Simulation summary

Crystal; Space group; System; Theory; Remark; Result; measured
tetragonal BaMnP; P4/nmm, No. 129; As dopant on a P site, 1/8 substitution; HISS; doubtful: it relaxed to a cell whose proportions differ from the given one's by over 8%; "density of states within about 0.4 eV of the Fermi energy 0.299 states/eV per atom; spin polarisation in the vicinity of the Fermi level -33.98 %; total spin moment ms of the cell 32.49 μB; highest spin moment of any atom 4.418 μB"; -
monoclinic CaNi4Al8; C2/m, No. 12; neutral Ni vacancy, relative to the pure elements, supercell of 26 atoms; DFT-LDA; doubtful: it includes the strain energy of another functional's geometry; ΔEf 2.29 eV; -
SrCaTi2O6; I-42m; (100) surface, 10.8 Å film; vdW-DF2; -; conduction band minimum below the vacuum level 3.85 eV; -
SrMgAl3; I-4m2; neutral Al vacancy (4-fold site), 45-atom cell; DFT (PBEsol); -; density of states within about 0.4 eV of the Fermi energy 0.365 states/eV per atom; -
tetragonal Sc4TiSb5; I4/mmm, No. 139; (1 1 0) facet, 11.5 Å slab; HSE06 hybrid DFT; -; density of states within about 0.2 eV of the Fermi energy 0.289 states/eV per atom; -
monoclinic W2Mo3S9Se; Cm, No. 8; two-dimensional crystal, 1-layer; r2SCAN+D3(BJ); -; "average distance from each atom to its closest neighbor 2.409 Å; distance between the outermost atomic planes 3.335 Å; cell parameter a 3.185 Å; lattice constant b 27.57 Å"; -
hexagonal SnTe; P63/mmc, No. 194; -; MACE-MPA-0 (machine-learned potential); -; atomic volume 33.1 Å3/atom; SnTe (Fm-3m): volume = 31.55 Å³/atom (diffraction)
tetragonal NbAu2Zn3; P4/mmm, No. 123; neutral Nb vacancy, relative to the pure elements, supercell of 24 atoms; r2SCAN-L; doubtful: it includes the strain energy of another functional's geometry; ΔEf 1.59 eV; -
KCdAs; P4/nmm; (100) surface, 9.0 Å film; HSE06 hybrid DFT; -; computed Eg (direct) 0.842 eV; -
trigonal Sn2Sb2Se5; P-3m1, No. 164; -; TPSS; doubtful: it includes the strain energy of another functional's geometry; formation energy from the elements -0.37 eV atom⁻¹; Sn2Sb2Se5 (phase not stated): formation enthalpy = -338.6 kJ/mol (298 K, EMF)
monoclinic TaTi2SnS8; P2/m, No. 10; -; BEEF-vdW; -; formation energy from the elements -1.01 eV atom⁻¹; -
hexagonal TaMo3C2N2; P-6m2, No. 187; (11-20) facet, 5.8 Å slab; r2SCAN meta-GGA; -; work function φ 3.99 eV; -
cubic CoCuAl2; Fm-3m, No. 225; -; HSE06 hybrid DFT; -; density of states within about 0.4 eV of the Fermi energy 0.392 states/eV per atom; -
tetragonal Tl2CdGeSe4; I-42m, No. 121; (0 0 1) facet, 6.7 Å slab; r2SCAN meta-GGA; -; "average distance from each atom to its closest neighbor 2.626 Å; slab thickness between the outermost nuclei 6.691 Å; minimum nearest-neighbour distance 2.295 Å"; -
monoclinic RbVP2S7; C2, No. 5; neutral native vanadium interstitial, relative to the pure elements, supercell of 33 atoms; TM; doubtful: it includes the strain energy of another functional's geometry; ΔEf -0.11 eV; -
orthorhombic Y5Ru2Ga; Fmmm, No. 69; Zn dopant on a Ga site, 1/4 substitution; HSE06 hybrid DFT; -; density of states within about 0.4 eV of the Fermi energy 0.578 states/eV per atom; -